DFT results

Within r2SCAN, LuSe (space group F-43m) (remark: doubtful: it includes the strain energy of another functional's geometry) is found to have an E − E_rocksalt of 357.1 meV/atom.
Within HSE06, Ti2AuYO6 (space group Pmn2_1) is found to have a calculated min. direct gap of 2.660 eV.
Cd3SeTe2 (space group P3m1) (+1% [1-100] uniaxial strain, lateral dimensions fixed) was studied in PBE, where its calculated min. direct gap equals 0.221 eV.
Be7HgTe8 (space group Pm) was studied in r2SCAN, where its harmonic average of the effective mass of holes over crystal directions equals 0.341 mₑ.
Within HSE06, a sheet of HgSiS3 is found to have a calculated band gap of 0.00 eV.
Within PBE+D3(BJ), WMo3S7Se (space group P3m1) is found to have a harmonic average of the effective mass of holes over crystal directions of 0.938 mₑ.
Al3Y2BN6 (space group P3m1) (fixed Sc2Al3BN6 cell) was studied in r2SCAN, where its harmonic average of the effective mass of holes over crystal directions equals 0.841 mₑ.
Within r²SCAN+D3(BJ), AuO2F6 (space group P-1) (at 1.5 GPa) is found to have a lattice constant a of 4.655 Å, a length of lattice vector b of 4.852 Å, a length of lattice vector c of 4.969 Å, a ρ of 5.322 g cm⁻³, an average nearest-neighbor distance of 1.749 Å and a shortest O–neighbor distance in the first coordination shell of 1.164 Å. In experiments on AuO2F6 (P-1), a = 4.935, b = 4.98, c = 5.013 Å (single crystal, 151 K, single-crystal X-ray diffraction, on the paper's own axes).
GeSi2N4 (space group Pm) (at 10 GPa) was studied in GLLB-SC, where its harmonic average of the effective mass of holes over crystal directions equals 1.328 mₑ.
Within PBE, KBiZr2O6 (space group P4/mmm) (remark: doubtful) is found to have a harmonic average of the effective mass of holes over crystal directions of 1.742 mₑ.
MoWTe4 (space group P-6m2) (+2% equibiaxial strain in (0001)) was studied in rev-vdW-DF2, where its lattice constant a equals 3.606 Å, its length of lattice vector c equals 13.95 Å, its ρ equals 8.355 g cm⁻³, its average nearest-neighbor distance equals 2.747 Å, its shortest W–neighbor distance in the first coordination shell equals 2.749 Å and its distance from W to its farthest first-shell neighbor equals 2.749 Å.
PbSb2O6 (space group P-31m) (+2.4% biaxial strain in the (10-10) plane) was studied in r2SCAN, where its conduction-band effective mass equals 0.40 mₑ.
B2 MgAu was studied in r2SCAN, where its cell volume per atom equals 17.4 Å³ per atom. Measurements on it find a volume of 17.48 Å³/atom (diffraction).
CsRbMnF4 (space group Pna21) was studied in PBE+U, where its formation energy from the elements equals -2.95 eV per atom.
Within MACE-MPA-0 (machine-learned potential), HfZrN2 (space group P-3m1) (remark: without LO-TO splitting) is found to have a highest Γ-point phonon frequency of 603 cm-1.
ScInN2 (space group P4/mmm) (+2.4% uniaxial strain along [110]) was studied in PET-OMat-S (machine-learned potential), where its strain energy equals 4.889 meV/atom and its σ (uniaxial, tension positive) equals 5.062 GPa.
Within PET-OMAD-S (machine-learned potential), rock-salt LaS (space group Fm-3m) is found to have a Hill shear modulus of 29.39 GPa, a Young's modulus (Voigt–Reuss–Hill average) of 80.43 GPa, a single-crystal elastic constant C11 of 200.2 GPa, a single-crystal elastic constant C12 of 52.49 GPa, a single-crystal elastic constant C44 of 14.07 GPa and a Poisson's ratio ν_H in the Hill approximation of 0.368.
Within WC, Ge2SbGaTe5 (space group P3m1) (-0.5% equibiaxial strain in (0001)) is found to have a DOS near E_F (about ±0.2 eV) of 0.311 states/eV per atom.
In4C2Sn (space group R3m) was studied in rev-vdW-DF2, where its ρ equals 6.640 g cm⁻³, its average nearest-neighbor distance equals 2.496 Å, its lattice constant a equals 3.576 Å, its length of lattice vector c equals 40.79 Å and its average distance from the In site to the atoms in its nearest-neighbour shell equals 2.390 Å.
Within LDA, Ru3Co (space group P-6m2) (+2% biaxial strain in the (0001) plane, other dimensions held) is found to have a calculated band gap of 0.00 eV.
SiO2 (space group Cc) (at 2 GPa) was studied in PBE+D3(BJ) (remark: doubtful), where its harmonic average of the effective mass of holes over crystal directions equals 2.710 mₑ.
MgZnO2 (space group P-4m2) was studied in GW (G0W0@PBEsol), where its calculated min. direct gap equals 3.776 eV. As measured, MgZnO2 (alloy, P63mc) has a band gap of 4.5 eV (film).
SnHfS4 (space group P-3m1) (under 1 GPa) was studied in PBE+D3(BJ), where its cell volume per atom equals 21.4 Å³ per atom.
In8P3As5 (space group Pm) (-2% equibiaxial strain in (001)) was studied in PET-OMat-S+D3(BJ) (machine-learned potential), where its strain energy equals 8.331 meV/atom and its average in-plane stress (σ_xx + σ_yy)/2 (tensile > 0) equals -2.501 GPa.
AlInSb2 (space group Cm) (+2% [001] uniaxial strain, lateral dimensions fixed) was studied in PBEsol, where its average nearest-neighbor distance equals 2.724 Å, its shortest Sb–neighbor distance in the first coordination shell equals 2.661 Å and its distance from Sb to its farthest first-shell neighbor equals 2.850 Å.
MgGeSn2N4 (space group I-4) was studied in PET-MAD-S 1.6 (machine-learned potential), where its cell volume per atom equals 14.2 Å³ per atom.
Within PBEsol0, Y2ScAlO6 (space group P-6m2) (at 6 GPa) is found to have a calculated band gap of 5.61 eV.
Within PBE+D3(BJ), ZrHfS3Se (space group P3m1) (ε_[0001] = +1%, uniaxial) is found to have an average transverse strain of -0.050 %.
Within r2SCAN, TiNbMo2 (space group Imm2) (-0.8% uniaxial strain along [100]) is found to have a DOS near E_F (about ±0.2 eV) of 0.814 states/eV per atom, a mean carrier speed at the Fermi energy of 4.367 10⁵ m/s, a strain energy of 0.823 meV/atom and a σ (uniaxial, tension positive) of -1.888 GPa.
SnCdO2 (space group P4mm) was studied in r²SCAN+rVV10, where its cell volume per atom equals 16.6 Å³ per atom.
Within WC, lithium niobate-type FeTiO3 (remark: doubtful: it includes the strain energy of another functional's geometry) is found to have a formation energy from the elements of -2.26 eV per atom. Experimentally, FeTiO3 (ilmenite, R-3) has a formation enthalpy of -2.502 eV/atom.
Within LDA, WMoS6 (space group P4mm) (remark: doubtful: it includes the strain energy of another functional's geometry) is found to have a formation energy from the elements of -0.15 eV per atom.